Simulation summary

Q: What does PET-MAD-S 1.6 (machine-learned potential) give for Ba2SrTi3O9 in Cmmm (at 20 GPa)?
A: The V/N is 11.3 Å³/atom.

In the lab, Sr2MgReO6 (I4/mmm) shows a volume of 12.30 Å³/atom (diffraction).
Task: estimate the DFT-PBE result for cubic Sr2MgReO6 in Fm-3m, No. 225.
Answer: V/N 12.7 Å³/atom

Q: What does DFT-PBEsol give for InAl3N4 in P3m1 (at 2 GPa)?
A: The lowest q = 0 optical phonon frequency ν_opt (minus sign if imaginary) is 92.87 cm-1 and the orientationally averaged electronic relative permittivity εr,∞ is 5.342.

Q: What does DFT-PBEsol give for tetragonal KLaSn2O6 in P4/mmm, No. 123 (remark: doubtful)?
A: The directional harmonic mean hole mass ⟨1/mh*⟩⁻¹ is 2.031 m_0.

Q: What does DFT (LDA) give for trigonal Bi2ScLuO6 in P3m1, No. 156?
A: The conduction-band effective mass is 0.39 m_0.

Measurements on AlAs (zincblende, F-43m) find a density of 3.76 g/cm³ (calculated from lattice parameter).
Task: estimate the DFT-PBE result for rock-salt AlAs in Fm-3m, No. 225.
Answer: density 4.536 g/cc, mean nearest-neighbour distance 2.652 Å, lattice constant a 5.304 Å and average of the 6 shortest interatomic distances from the Al site 2.652 Å

Q: What does CHGNet 0.3.0 (machine-learned potential) give for Pt2Pd2GeSi3 in Pm (-2.4% uniaxial strain along [100])?
A: The V/N is 15.7 Å³/atom.

Q: What does PET-MAD-S 1.6 (machine-learned potential) give for monoclinic SnSi5 in P21/m, No. 11 (+2% biaxial strain in the (001) plane)?
A: The V/N is 23.0 Å³/atom.

Q: What does DFT-PBEsol give for trigonal CdPbSTe in P3m1, No. 156?
A: The density is 6.078 g/cc, the mean nearest-neighbour distance is 2.736 Å, the lattice constant a is 4.208 Å, the lattice constant c is 8.538 Å and the average of the 4 shortest interatomic distances from the Pb site is 3.049 Å.

Task: estimate the DFT (LDA) result for hexagonal Sc2InAlO6 in P-6m2, No. 187.
Answer: calculated energy band gap 2.44 eV

Q: What does MACE-MPA-0 (machine-learned potential) give for monoclinic Fe7Co in P2/m, No. 10 (-2% uniaxial strain along [010])?
A: The V/N is 11.7 Å³/atom.

Q: What does DFT (LDA) give for orthorhombic Mg3PAs in Pmm2, No. 25 (+3% biaxial strain in the (010) plane)?
A: The calculated lowest direct band-gap energy E_dir is 1.127 eV.

Task: estimate the DFT (LDA) result for trigonal Mg2CdZnO4 in P3m1, No. 156.
Answer: lowest q = 0 optical phonon frequency ν_opt (minus sign if imaginary) 54.12 cm-1

In the lab, YAlO3 (P63/mmc) at ambient pressure shows a volume of 12.34 Å³/atom (diffraction).
Q: What does DFT-PBEsol give for YAlO3 in R32 (at 6 GPa)?
A: The V/N is 11.0 Å³/atom.

Q: What does DFT-PBEsol give for orthorhombic MnFe2Co2 in Imm2, No. 44 (-1% uniaxial strain along [100]) (remark: doubtful)?
A: The average DOS within approximately ±0.2 eV of the Fermi level is 1.600 states/eV per atom, the spin polarization near the Fermi level is 3.99 %, the largest atomic spin magnetic moment is 1.547 Bohr magnetons, the E_strained − E_unstrained is 1.080 meV/atom and the uniaxial normal stress (compression negative) is -2.431 GPa.

As measured, ZnGeN2 (Pna21) has a volume of 11.40 Å³/atom (diffraction).
Task: estimate the PET-MAD-S 1.6+D3(BJ) (machine-learned potential) result for rhombohedral ZnGeN2 in R3m, No. 160.
Answer: V/N 11.4 Å³/atom

Task: estimate the DFT-PBEsol result for orthorhombic Ta3Ge5 in Pmmm, No. 47.
Answer: heat of formation -0.02 eV per atom

Q: What does DFT-PBE give for orthorhombic Ga2AlPAs2 in Imm2, No. 44 (-1.2% uniaxial strain along [001])?
A: The E_strained − E_unstrained is 0.836 meV/atom and the uniaxial normal stress (compression negative) is -0.928 GPa.

Q: What does DFT-PBEsol give for tetragonal Hf2ZrSnS8 in I-42m, No. 121?
A: The directional harmonic mean hole mass ⟨1/mh*⟩⁻¹ is 0.573 m_0.

Task: estimate the DFT-r2SCAN result for hexagonal HfMoN2 in P-6m2, No. 187 (+1.5% biaxial strain in the (0001) plane).
Answer: calculated energy band gap 0.00 eV

In the lab, unstrained GeO2 (rutile, P42/mnm) shows a band gap of 4.6 eV.
Q: What does revTPSS give for rutile GeO2 in P42/mnm (+2% biaxial strain in the (001) plane)?
A: The calculated energy band gap is 1.70 eV.

Task: estimate the DFT-PBE result for orthorhombic KInH2O2 in Amm2, No. 38.
Answer: V/N 16.1 Å³/atom

Q: What does GW (G0W0@PBE) give for orthorhombic Sc3InN4 in Pmmm, No. 47?
A: The calculated energy band gap is 1.55 eV.

Q: What does r2SCAN+rVV10 give for a free-standing 2D crystal of In4Te2SeS (+1.5% uniaxial strain along a shortest lattice vector) (remark: doubtful)?
A: The ionization potential is 5.60 eV.

Q: What does PET-OMat-S (machine-learned potential) give for hexagonal HfB2 (remark: without LO-TO splitting)?
A: The top zone-centre optical mode is 788 cm-1.

Task: estimate the DFT-r2SCAN result for hexagonal Na3Cl2Br in P-6m2, No. 187.
Answer: V/N 23.4 Å³/atom

Q: What does DFT-r2SCAN give for MgIn2HfO6 in P-3m1 (+1.5% uniaxial strain along [11-20])?
A: The lattice constant a is 3.480 Å, the lattice constant c is 12.01 Å, the density is 6.895 g/cc, the mean nearest-neighbour distance is 2.084 Å, the d_min(Mg–first shell) is 2.216 Å and the maximum first-shell Mg–neighbour separation r_max is 2.265 Å.

Q: What does DFT-PBE give for rhombohedral Mg2CdZn2O5 in R3m, No. 160 (-1% uniaxial strain along [11-20])?
A: The V/N is 13.1 Å³/atom.

Task: estimate the DFT-PBE result for Hf2Ti2NbN5 in R3m (+0.5% biaxial strain in the (0001) plane).
Answer: average DOS within approximately ±0.2 eV of the Fermi level 0.373 states/eV per atom, E_strained − E_unstrained 0.726 meV/atom and average of the two in-plane principal stresses (tension taken as positive) 2.231 GPa

Measurements on unstrained CdF2 (Fm-3m) find a bulk modulus of 105.4 GPa (adiabatic).
Task: estimate the DFT-PBE result for cubic CdF2 in Fm-3m, No. 225 (on the lattice of HgF2).
Answer: bulk modulus B 60 GPa

As measured, unstrained ZrRu (Pm-3m) has a volume of 17.21 Å³/atom (diffraction).
Task: estimate the DFT-PBEsol result for B2 ZrRu in Pm-3m (+1.2% biaxial strain in the (001) plane).
Answer: V/N 17.1 Å³/atom

Q: What does DFT-PBEsol give for trigonal GaAlSb2 in P3m1, No. 156?
A: The V/N is 28.9 Å³/atom.